DFT results

With EAM (force field), we obtain for Fe3Co2Pt (P-3m1, #164) an incompressibility of 229 GPa. With PBE, we obtain for MnVN2 (R-3m, #166) (uniaxially strained by -1% along [11-20]) an a-axis lattice constant of 2.891 Å, a lattice parameter c of 14.49 Å, a ρ_calc of 6.400 g/cm3, an average nearest-neighbor distance ⟨dNN⟩ of 2.049 Å, a d_min(V–first shell) of 2.060 Å and a longest V bond length in the first coordination shell of 2.070 Å. With CHGNet 0.3.0 (machine-learned potential), we obtain for ordered Ba0.5Ca0.5MnO3 (P4/mmm, #123) (remark: not the ground state) a wavenumber of the lowest-lying optical phonon at the Brillouin zone centre (negative if imaginary) of -96.87 cm-1. Calculations on Zr2TiMoS8 (P2/m, #10) (cell parameters taken from Zr2TiMoSe8) with LDA yield a total magnetic moment per atom of 0.00 μ_B/atom. Calculations on ordered Cd0.5Zn0.5Te (P3m1, #156) (+2% biaxial strain parallel to (0001)) with PET-MAD-S 1.6 (machine-learned potential) yield a strain energy Es of 5.694 meV/atom and a ⟨σ∥⟩ (tension positive) of 1.426 GPa. Calculations on Ga4Te3Se (P3m1) with r²SCAN (remark: doubtful) yield a me* of 0.15 m0. With LDA, we obtain for Rh2NiCu (Cm, #8) a DOS within ~0.2 eV of EF of 1.459 states/eV per atom and an avg. Fermi velocity vF of 2.055 10⁵ m/s. With MACE-MPA-0 (machine-learned potential), we obtain for GaBP2 (P-4m2, #115) (remark: without LO-TO splitting) a top zone-centre optical mode of 492 cm-1. With PBE, we obtain for Nb3Fe8Al (P3m1, #156) a V/N of 12.9 Å^3/atom. Calculations on TaVN2 (Cm, #8) with r²SCAN yield a formation enthalpy of -0.92 eV/atom. Experimentally, HfSi2 (Cmcm) has a volume of 16.23 Å³/atom (diffraction). With LDA, we obtain for hafnium disilicide (HfSi2) (P6/mmm, #191) a V/N of 15.7 Å^3/atom. Calculations on RuVSi4 (P4/mmm) with PBEsol yield a formation enthalpy of -0.32 eV/atom. With HSE06@PBE, we obtain for rubidium tellurite (Rb2TeO3) (C2/m, #12) a calculated Eg (direct) of 4.988 eV. With PBEsol, we obtain for Sc2ZnSn (P4/mmm) a ρ_calc of 5.726 g/cm3, an average nearest-neighbor distance ⟨dNN⟩ of 2.922 Å, an a-axis lattice constant of 3.430 Å, a lattice parameter c of 6.753 Å and an avg. NN distance at the Sn site (14 neighbors) of 3.192 Å. In the lab, Sr2InTaO6 (P21/c) shows a band gap of 3.84 eV (powder, diffuse reflectance). Calculations on Sr2InTaO6 (Fm-3m, #225) with HSE06@PBE yield a calculated Eg (direct) of 5.717 eV. With rVV10+SOC, we obtain for NaGeI3 (Pm-3m, #221) a calculated Eg (direct) of 0.294 eV. Calculations on YSc3InN5 (R3m, #160) (+1.2% biaxial strain parallel to (0001)) with SevenNet-0 (machine-learned potential) yield a V/N of 12.6 Å^3/atom. Calculations on Co2NiSi6 (Cmmm) with PBE yield a ρ_calc of 4.893 g/cm3, an average nearest-neighbor distance ⟨dNN⟩ of 2.323 Å, an a-axis lattice constant of 5.385 Å, a b of 16.17 Å and a lattice parameter c of 5.378 Å. With EAM (force field), we obtain for Al (Im-3m) (at 2 GPa) an elastic constant C11 of 59.85 GPa, an elastic constant C12 of 70.81 GPa and an elastic constant C44 of 28.13 GPa. Calculations on a freestanding sheet of gallium(II) sulfide (GaS) (cell parameters taken from GaSe) with PBEsol yield an EA of 4.47 eV. With GFN1-xTB (tight binding), we obtain for ordered MoS1.5Se0.5 (P3m1, #156) (uniaxially strained by -1% along [0001]) (remark: doubtful: it relaxed to a cell whose proportions differ from the given one's by over 8%) a reciprocal of the direction-averaged inverse hole effective mass of 1.142 m0, a strain energy Es of 0.480 meV/atom and a σ_uniaxial (tensile > 0) of -0.841 GPa. With PBEsol, we obtain for ordered Ba0.5Sr0.5FCl (R-3m, #166) a me* of 1.09 m0. With rev-vdW-DF2, we obtain for ordered ZrS0.5Se1.5 (P-3m1, #164) (12% unlike-species pairs, P-3m1 ordering) a formation enthalpy of -1.46 eV/atom. With SevenNet-l3i5 (machine-learned potential), we obtain for Ta4N5 (I4/m, #87) (+2% biaxial strain parallel to (110)) a V/N of 11.6 Å^3/atom.